According to r²SCAN, Gd2NiCuGe2 (Pmc21) has a mean atomic volume of 18.4 Å3/atom.
At the r²SCAN level, PdAuPb (Pnma, #62) shows a mean atomic volume of 20.1 Å3/atom.
In the lab, Sr2CoWO6 (P21/c) shows a volume of 12.39 Å³/atom (diffraction). According to r²SCAN, double perovskite strontium cobalt tungstate (I4/m, #87) has a mean atomic volume of 12.3 Å3/atom.
According to r²SCAN, VMn2Co3As3 (C2221) has a mean atomic volume of 14.1 Å3/atom.
According to r²SCAN, W$_2$Ni$_3$Si (P6$_3$/mmc, #194) has a mean atomic volume of 12.0 Å3/atom.
At the rev-vdW-DF2 level, PbLuAuSe3 (P-1) shows a mean atomic volume of 25.8 Å3/atom.
At the r2SCAN+U level, Ca$_4$CoO$_5$ (C2/m, #12) shows a mean atomic volume of 12.9 Å3/atom.
According to r2SCANh, CdGaAlS$_4$ (I$\bar{4}$, #82) has a mean atomic volume of 22.7 Å3/atom.
As measured, MnNiSb (F-43m) has a volume of 17.35 Å³/atom (diffraction). According to r2SCAN+rVV10, half-Heusler MnNiSb (F$\bar{4}$3m, #216) has a mean atomic volume of 16.8 Å3/atom.
At the r²SCAN level, TlZrF$_6$ (Fm$\bar{3}$m, #225) shows a mean atomic volume of 21.3 Å3/atom.
At the PBE level, Cs$_4$BiCl (I4$_1$/a, #88) shows a mean atomic volume of 62.7 Å3/atom.
At the r2SCAN+U level, ZnFeVO$_4$ (Imma, #74) shows a mean atomic volume of 10.7 Å3/atom.
At the r2SCAN+U level, Be$_3$Co$_2$O$_5$ (Cc, #9) shows a mean atomic volume of 8.6 Å3/atom.
According to PBEsol, Na$_2$BeC$_4$ (P4$_2$/nmc, #137) has a mean atomic volume of 13.6 Å3/atom.
According to r2SCAN+rVV10, Cs2LiAcBr6 (Fm-3m) has a mean atomic volume of 36.6 Å3/atom.
At the r²SCAN level, Pb$_2$FeSbO$_6$ (R3, #146) shows a mean atomic volume of 12.8 Å3/atom.
At the r²SCAN level, CaPt$_6$B$_4$ (P$\bar{3}$m1, #164) shows a mean atomic volume of 15.5 Å3/atom.
According to r²SCAN, Co$_5$(PO$_4$)$_3$ (P1, #1) has a mean atomic volume of 13.8 Å3/atom.
According to r²SCAN, half-Heusler lanthanum platinum bismuthide has a mean atomic volume of 27.8 Å3/atom.
At the r2SCAN+rVV10 level, delafossite AgCoO2 (R-3m) shows a mean atomic volume of 10.8 Å3/atom.
According to r²SCAN, AgAuTe2Se2 (P2/c) has a mean atomic volume of 26.7 Å3/atom.
According to rev-vdW-DF2, HgGaCl$_4$ (C2/m, #12) has a mean atomic volume of 29.9 Å3/atom.
At the r²SCAN level, Na2Mn(SO4)F2 (C2/m) shows a mean atomic volume of 12.7 Å3/atom.
According to PBE, Ti$_4$Nb$_3$Ga (Im$\bar{3}$m, #229) has a mean atomic volume of 17.0 Å3/atom.
According to r²SCAN, TlW$_2$O$_6$ (Ima2, #46) (non-spin-polarized) has a mean atomic volume of 15.2 Å3/atom.
At the r²SCAN level, Y$_2$Rh$_3$Si$_2$ (Pbam, #55) shows a mean atomic volume of 17.3 Å3/atom.
According to r2SCAN+rVV10, Cs$_4$SrCl$_6$ (R$\bar{3}$c, #167) has a mean atomic volume of 37.2 Å3/atom.
At the r²SCAN level, Ta$_4$Re$_2$GeB (P4/mmm, #123) shows a mean atomic volume of 15.4 Å3/atom.
Experiment gives BaAuSb (P63/mmc) a volume of 30.23 Å³/atom (diffraction). According to r²SCAN, BaAuSb (P6$_3$/mmc, #194) has a mean atomic volume of 31.3 Å3/atom.
According to r2SCAN+rVV10, CsAuS$_3$ (C2/c, #15) has a mean atomic volume of 29.1 Å3/atom.
Measurements on CaFe3O5 (Cmcm) find a volume of 10.62 Å³/atom (diffraction). At the r2SCAN+U+rVV10 level, CaFe$_3$O$_5$ (Cmcm, #63) shows a mean atomic volume of 10.6 Å3/atom.
According to r²SCAN, Ca3Cr2O5 (Immm) has a mean atomic volume of 12.4 Å3/atom.